Calculated properties

Rb2Li2PuSe4 (space group C2/m); r²SCAN+rVV10; volume: 27.0 Å³ per atom
rhombohedral As₂CuK₅ (space group R3̄m); r²SCAN+rVV10; volume: 30.1 Å³ per atom [expt.: As2CuK5 (P63/mmc): volume = 29.38 Å³/atom (diffraction)]
monoclinic Ac₃Br₃Os (space group P2₁/m); r²SCAN+rVV10; volume: 36.7 Å³ per atom
cubic Br₆Cs₂MoTl (space group Fm3̄m); r²SCAN+U+rVV10; volume: 36.9 Å³ per atom
cubic K₄MgO₁₂U₃ (space group Im3̄m); r²SCAN; volume: 15.2 Å³ per atom
Mg2Ni2Ga (space group Immm); r²SCAN; volume: 15.1 Å³ per atom
cubic BaLaRh₄ (space group F4̄3m); r²SCAN; volume: 19.3 Å³ per atom
low-temperature orthorhombic lanthanum copper oxide; r²SCAN; volume: 13.6 Å³ per atom [expt.: volume = 13.58 Å³/atom (diffraction)]
monoclinic Bi₂CaO₈Os (space group P2/m); r²SCAN; volume: 14.7 Å³ per atom
rhombohedral Ho₃K₃PaS₈ (space group R3̄m); r²SCAN+rVV10; volume: 27.1 Å³ per atom
monoclinic CrCs₂O₁₀P₃ (space group P2₁/c); r²SCAN+U; volume: 16.8 Å³ per atom
orthorhombic Ba₂O₅PaRb (space group Immm); r²SCAN; volume: 20.3 Å³ per atom
tetragonal Al₄Au₃La₂Zn (space group P4̄m2); r²SCAN; volume: 20.6 Å³ per atom
triclinic C₂₀H₁₆ClNO (space group P1̄); r²SCAN+rVV10; volume: 9.3 Å³ per atom
Cs4Al2S5 (space group P-1); r²SCAN+rVV10; volume: 32.1 Å³ per atom
tetragonal AlIr₂Zr (space group P4/mmm); r²SCAN; volume: 15.5 Å³ per atom